Task: estimate the rVV10 result for AlBNAs in P-6m2 (remark: doubtful: it relaxed to a cell whose proportions differ from the given one's by over 8%).
Answer: direction-averaged hole mass mh (harmonic mean) 0.155 m_0, shear modulus (VRH average) 41.54 GPa, Young's modulus E in the Hill approximation 103.7 GPa, single-crystal elastic constant C11 372.7 GPa and single-crystal elastic constant C12 124.1 GPa

Q: What does DFT-PBEsol give for Y6ScGaN8 in P2/m?
A: The E_form is -1.64 eV per atom.

Q: What does DFT-PBEsol give for anticotunnite sodium sulphide?
A: The computed Eg (direct) is 2.057 eV.

Task: estimate the DFT-PBE result for the magnesium cobalt oxide MgCoO2 in R3m (remark: not the ground state).
Answer: max. atomic spin moment ms 2.479 μ_B

Q: What does MACE-MPA-0 (machine-learned potential) give for ordered Sc0.25In0.25Al0.5N in I-4 (under biaxial strain of -1% in the (001) plane)?
A: The energy relative to the unstrained structure is 1.333 meV/atom and the average of the two in-plane principal stresses (tension taken as positive) is -1.740 GPa.

Task: estimate the SevenNet-l3i5+D3(BJ) (machine-learned potential) result for CdI2-type hafnium disulphide.
Answer: shear modulus (VRH average) 29.43 GPa, Young's modulus E in the Hill approximation 72.76 GPa, single-crystal elastic constant C11 137.9 GPa, single-crystal elastic constant C12 33.88 GPa, single-crystal elastic constant C13 15.48 GPa and single-crystal elastic constant C33 55.06 GPa

Q: What does DFT-PBEsol give for the tungsten ruthenium oxide WRu3O8 in Cmmm?
A: The average volume per atom is 10.6 Å³/atom.

Q: What does PET-OMat-S (machine-learned potential) give for TiFePt2Ni4 in Pmmm?
A: The average volume per atom is 12.7 Å³/atom.

Task: estimate the DFT-PBEsol result for GeSi2O6 in C222 (under biaxial strain of +0.8% in the (010) plane).
Answer: energy relative to the unstrained structure 0.940 meV/atom and average of the two in-plane principal stresses (tension taken as positive) 1.352 GPa

Q: What does optB88-vdW give for 2H-tungsten diselenide in P6_3/mmc (under biaxial strain of -3.6% in the (0001) plane)?
A: The computed Eg (direct) is 1.745 eV.
As measured, unstrained WSe2 (P63/mmc) has a smallest direct gap of 1.62 eV (spectroscopic ellipsometry).

Q: What does DFT-PBE give for K2ClBr in R-3m?
A: The computed electronic band gap is 4.66 eV.

Task: estimate the DFT (r2SCAN) result for niobium(V) oxybromide (NbOBr3) in C2/m (remark: doubtful).
Answer: direction-averaged hole mass mh (harmonic mean) 1.017 m_0

Task: estimate the MS2 result for ordered W0.25Mo0.75STe in Pm (under biaxial strain of +3% in the (001) plane).
Answer: electron effective mass m* 0.70 m_0

Task: estimate the SCAN result for the hafnium tin nitride Hf5SnN6 in C2/m.
Answer: density of states N(E) averaged over approximately EF ± 0.4 eV 0.268 states/eV per atom

Task: estimate the DFT-PBE result for ordered CdS0.5Te0.375Se0.125 in P3m1.
Answer: lattice parameter a 8.799 angstrom, unit cell dimension c 7.202 angstrom, crystal density 5.122 g/cm3 and average nearest-neighbor distance ⟨dNN⟩ 2.632 angstrom

Task: estimate the PET-OMat-S (machine-learned potential) result for Cu2Co2N in P4/mmm.
Answer: lowest optical phonon frequency at Γ (imaginary shown as negative) 71.19 cm^-1

Task: estimate the DFT-PBE result for In4GaSb5 in R3m (-1% uniaxial strain along [11-20]).
Answer: average volume per atom 35.1 Å³/atom

Q: What does DFT-PBE give for the lithium copper fluoride Li2Cu3F6 in C2/m?
A: The max. atomic spin moment ms is 0.407 μ_B.

Task: estimate the GFN1-xTB (tight binding) result for hexagonal graphite (carbon) (under biaxial strain of +2% in the (0001) plane).
Answer: average volume per atom 8.8 Å³/atom
Experiment gives unstrained C (P63/mmc) a volume of 8.82 Å³/atom (diffraction).

Task: estimate the DFT-PBE result for barium orthostannate (Ba2SnO4) in Pnma.
Answer: direction-averaged hole mass mh (harmonic mean) 1.339 m_0

Q: What does PBE+U give for Eu2Re3Os in P63/mmc?
A: The average volume per atom is 19.2 Å³/atom.

Q: What does PBE+D3(BJ) give for bismuth fluoride (BiF3) in Pnma?
A: The average volume per atom is 13.5 Å³/atom.
As measured, BiF3 (Fm-3m) has a volume of 12.09 Å³/atom (295 K, diffraction).

Task: estimate the DFT (r2SCAN) result for V2O5 in I4/mmm (at 2 GPa).
Answer: average volume per atom 15.0 Å³/atom
Measurements on V2O5 (Pmmn) at ambient pressure find a volume of 12.80 Å³/atom (292 K, diffraction).

Q: What does PBE+D3(BJ) give for ordered AlTe0.25Se0.25S0.5 in P3m1 (under biaxial strain of +1.5% in the (0001) plane) (remark: without LO-TO splitting)?
A: The maximum zone-center phonon frequency (no LO-TO splitting) is 460 cm^-1.